{"formula": "PbCrTb", "sg": "Pnma", "xc": "DFT-PBE", "volume [Å³ per atom]": 24.7}
{"formula": "Sr2FeMoO6", "sg": "I4/m", "xc": "PBEsol+SOC", "density of states within about 0.2 eV of the Fermi level [states/eV per atom]": 0.181, "largest spin moment on one atom [μB]": 3.696, "largest orbital moment on one atom, in size [μB]": 0.048}
{"formula": "Fe3Al2Ge", "sg": "P-3m1", "case": "on the lattice of Fe3Al2Si", "xc": "DFT-PBEsol", "net magnetic moment [μB per atom]": 0.15}
{"formula": "Ni6CrHf", "sg": "Pmm2", "xc": "PET-OMat-S (machine-learned potential)", "formation energy [eV per atom]": -0.23}
{"formula": "MnAg2TeO6", "sg": "R3", "xc": "LAK", "theoretical band gap [eV]": 1.47}
{"formula": "Sn2Co2Ca", "sg": "I4/mmm", "xc": "DFT-HSE06", "remark": "without LO-TO splitting", "highest zone-center phonon frequency [cm⁻¹]": 268}
{"formula": "BeCu2GeS4", "sg": "I-4", "case": "-1% biaxial strain in the (001) plane", "xc": "DFT-PBEsol", "volume [Å³ per atom]": 16.8}
{"formula": "Cs2LiCoC6N6", "sg": "Fm-3m", "xc": "DFT-HSE06", "volume [Å³ per atom]": 18.3}
{"formula": "VCrF6", "sg": "R-3", "xc": "PBEsol+U", "largest spin moment on one atom [μB]": 2.865}
{"formula": "CV2", "sg": "P-3m1", "case": "+2% (11-20) biaxial strain, out-of-plane dimension fixed", "xc": "DFT-r2SCAN", "mean Fermi velocity [10⁵ m/s]": 2.279, "energy relative to the unstrained cell [meV/atom]": 14.74, "mean in-plane stress, positive in tension [GPa]": 10.43}
{"formula": "Al3Co2Fe2Si", "sg": "P4/mmm", "case": "+1% uniaxial strain parallel to [001]", "xc": "DFT-PBEsol", "volume [Å³ per atom]": 11.2}
{"formula": "Ag2SbInTe4", "sg": "C2", "case": "in the Ag2SbGaTe4 lattice", "xc": "DFT-HSE06", "mean distance to the nearest neighbour [Å]": 2.782, "mean distance from the In site to its 4 nearest neighbours [Å]": 2.780}
{"formula": "SiP", "sg": "R3m", "xc": "HSE06+D3(BJ)", "theoretical band gap [eV]": 0.51, "measured": "SiP (Cmc21): band gap = 1.71 eV"}
{"formula": "SnZrTi2S8", "sg": "P2/m", "xc": "PBE0", "theoretical band gap [eV]": 1.61}
{"formula": "Sn4PdRhBa2", "sg": "Amm2", "xc": "SCAN", "density of states within about 0.2 eV of the Fermi level [states/eV per atom]": 0.440}
{"formula": "CoNi3", "sg": "I4/mmm", "xc": "DFT-PBEsol", "net magnetic moment [μB per atom]": 0.89, "measured": "Co0.25Ni0.75 (alloy, fcc, Fm-3m): saturation moment per atom = 0.876 μB (298 K)"}
{"formula": "Au2CeP2", "sg": "I4/mmm", "xc": "PET-OMat-S (machine-learned potential)", "lowest optical phonon at the zone centre (negative if imaginary) [cm⁻¹]": -33.01}
{"formula": "Nb3Mo2Cu2", "sg": "R3m", "xc": "DFT-r2SCAN", "lattice constant a [Å]": 2.781, "lattice constant c [Å]": 50.04, "density [g/cm³]": 8.887, "mean distance to the nearest neighbour [Å]": 2.705, "shortest distance from Cu to its first shell of neighbours [Å]": 2.517, "longest distance from Cu to its first shell of neighbours [Å]": 2.781}
{"formula": "CuSc3SiS7", "sg": "P6_3", "xc": "DFT-HSE06", "remark": "doubtful: the k-points may have missed a band edge, or a crossing of bands", "theoretical smallest direct gap [eV]": 2.607}
{"formula": "Rb2AsGeH", "sg": "P21/m", "case": "on the lattice of Rb2AsSnH", "xc": "DFT-HSE06", "theoretical band gap [eV]": 0.43}
{"formula": "C18H8N4O2", "sg": "C2/m", "case": "uniaxial [100] strain of +2%, laterally clamped", "xc": "rVV10", "energy relative to the unstrained cell [meV/atom]": 0.378, "uniaxial stress, positive in tension [GPa]": 0.603}
{"formula": "PdIr4Nb5", "sg": "P4/mmm", "case": "-2% uniaxial strain parallel to [001]", "xc": "DFT-r2SCAN", "volume [Å³ per atom]": 15.8}
{"formula": "Hf3Ti3Ru4Ir2", "sg": "P4/mmm", "xc": "r2SCAN+rVV10", "volume [Å³ per atom]": 15.7}
{"formula": "Ni5PtFe2", "sg": "Cmmm", "case": "+1% isotropic strain within the (001) plane", "xc": "DFT-PBEsol", "volume [Å³ per atom]": 11.4}
{"formula": "HfS2", "case": "isolated sheet", "xc": "rSCAN", "electron affinity [eV]": 5.08}
{"formula": "TaLuS4", "sg": "P2/m", "xc": "HSE06+D3(BJ)", "lowest optical phonon at the zone centre (negative if imaginary) [cm⁻¹]": -114.3}
{"formula": "cristobalite-type GeO2", "sg": "P4_12_12", "case": "[100]–[001] shear strain: +3.6%", "xc": "DFT-HSE06", "theoretical band gap [eV]": 5.52, "measured": "unstrained GeO2 (rutile, P42/mnm): band gap = 4.68 eV (10 K, optical absorption)"}
{"formula": "AgCu7", "sg": "P-6m2", "xc": "DFT-r2SCAN", "volume [Å³ per atom]": 13.5}
{"formula": "HgCaAs", "sg": "C2/m", "xc": "HISS", "volume [Å³ per atom]": 25.7}
{"formula": "GaAl3Ca2Se8", "sg": "Pm", "xc": "MACE-MPA-0 (machine-learned potential)", "remark": "without LO-TO splitting", "highest zone-center phonon frequency [cm⁻¹]": 398}
{"formula": "CdMgC2N4", "sg": "R-3m", "xc": "DFT-PBEsol", "remark": "without LO-TO splitting", "highest zone-center phonon frequency [cm⁻¹]": 2244}
{"formula": "Ag2LaGeSb", "sg": "P4/nmm", "xc": "DFT-PBEsol", "formation energy [eV per atom]": -0.49}